Formula; Space group; Functional; Remark; Result; experiment
monoclinic SrGa2O4 (strontium gallate); No. 14; r²SCANh; -; ion-clamped dielectric constant 3.06; -
KV4O10; Cmcm; r²SCAN0; -; site-resolved spin magnetic moment of V 0.35 μB; -
monoclinic Tl2Te3 (dithallium tritelluride); No. 9; r2SCAN meta-GGA; -; heat of formation -0.20 eV atom⁻¹; Tl2Te3 (C2/c): formation enthalpy -90.2 kJ/mol (at 298 K, by electromotive force measurements)
tetragonal Fe2As (diiron arsenide); No. 129; vdW-DF2; -; site-resolved spin magnetic moment of Fe 2.66 μB; ordered moment 2.05 μB (for Fe, 290 K, Fe II site)
CeB4; P4/mbm; rVV10; -; "a-axis lattice constant 7.201 Å; lattice parameter c 4.099 Å"; a = 7.208, c = 4.091 Å
SiP2O7; Pa-3; revPBE; the highest of several; longitudinal-optical (LO) phonon frequency at the Brillouin zone center 1277 cm⁻¹; -
cubic perovskite barium iridate; -; r2SCAN meta-GGA; -; site-resolved spin magnetic moment of Ir 0.27 μB; -
LiFePO4; Pnma; PBE+U; -; heat of formation -2.39 eV atom⁻¹; formation enthalpy -2.393 eV/atom (high-temperature drop calorimetry)
Cr2SiO4; Fddd; revPBE+D3; D3 may have made this false; heat of formation -2.00 eV atom⁻¹; -
tetragonal Cr5Ge3; No. 140; DFT (PBEsol); -; heat of formation -0.04 eV atom⁻¹; -
rhombohedral B4C; R-3m; optB88-vdW; -; volume per atom 7.4 Å³/atom; -
Tb3Fe5O12; Ia-3d; DFT (PBE); 4f levels left out; theoretical band-gap energy 0.64 eV; -
YNiC2; Amm2; rev-vdW-DF2; -; heat of formation -0.42 eV atom⁻¹; -
sphalerite zinc selenide; -; revTPSS; -; compression modulus 61 GPa; bulk modulus 62 GPa (zincblende, ultrasonic)
CaB3O3(OH)5·4H2O; P21/c; vdW-DF-cx; it relaxed far from the starting structure; "elastic modulus C33 50.8 GPa; elastic modulus C44 24.6 GPa; elastic modulus C66 19.0 GPa"; -
δ-NaAsSe2; -; vdW-DF3-opt2; -; "a-axis lattice constant 5.805 Å; cell parameter along the b axis 24.035 Å; lattice parameter c 11.786 Å"; a = 5.83, b = 24.27, c = 11.82 Å (diffraction, on the paper's own axes)